r²SCAN gives a neutral Hf-on-Ta antisite (site 2 of 3) in HfTa5C6 in P-3m1 (48-atom cell) a mean outward NN displacement Δr around the defect of 0.031 Å and a maximum atomic displacement in the host lattice of 0.032 Å.
MS-B86bl gives a Sn dopant on a P site (SnP) (3-fold site) in BaP$_3$ in C2/m (1 out of 24) (remark: doubtful: the moment doesn't fit the electron count, so bands are partly filled on this k-mesh) a net spin magnetization integrated over the cell of 0.783 μ_B and a maximum local spin moment of 0.105 μ_B.
DFT-LDA gives Cu2ZnSnS4 in I-42m a mean atomic volume of 19 Å3/atom. Experiment gives Cu2ZnSnS4 (I-4) a volume of 20.02 Å³/atom (293 K, diffraction).
r2SCAN+rVV10 predicts that a neutral Mo vacancy (VMo) in MoWSe$_4$ in R3m (24-atom cell, chemical potentials of the pure elements) has a ΔE$_f$ of 5.6 eV.
GGA-PBEsol predicts that TbPo(110) in Fm-3m (d$_{slab}$ = 9.0 Å) (remark: doubtful) has a DOS within ~0.2 eV of E$_F$ of 4.135 states/eV per atom.
r2SCAN+D3(BJ) gives a sheet of Sb6S3Se2Te4 in Cm (1 layer) a formation energy from the elements of -0.2 eV per atom.
HSE predicts that B$_5$P$_2$AsSb$_2$(100) in C2 (d$_{slab}$ = 3.8 Å) (remark: doubtful) has a work function φ of 4.7 eV.
BLYP gives the (110) surface of MgSc2Ir in Fm-3m (7.0 Å film) (remark: doubtful: it includes the strain energy of another functional's geometry) a surface energy per unit area of 0.9 J m⁻².
DFT-LDA predicts that the (110) surface of NbVFe2 in P4/mmm (5.9 Å film) (remark: doubtful: it includes the strain energy of another functional's geometry) has a surface energy per unit area of 3.3 J m⁻².
HSEsol gives AlAu$_2$Sr$_2$(100) in Fdd2 (d$_{slab}$ = 8.1 Å) (remark: doubtful: it includes the strain energy of another functional's geometry) a surface energy per unit area of 0.8 J m⁻².
rVV10 gives VWTa$_2$S$_8$ in Pmm2 a DOS within ~0.4 eV of E$_F$ of 0.438 states/eV per atom and a maximum local spin moment of 1.079 μ_B.
HSE gives Cd2YAg in Imm2 a mean atomic volume of 22 Å3/atom.
HSE gives Zn$_2$CdTe$_3$(010) in Imm2 (d$_{slab}$ = 6.6 Å) a surface energy per unit area of 0.3 J m⁻².
HLE17 gives Ti3Cu2Al4 in C2/m a DOS within ~0.2 eV of E$_F$ of 0.692 states/eV per atom.
r²SCAN predicts that Pd$_4$RhSc$_5$ in P4/mmm has a calculated electronic band gap of 0.0 eV.
DFT-LDA predicts that TaHf$_2$VC$_4$ in R-3m has a DOS within ~0.2 eV of E$_F$ of 0.338 states/eV per atom.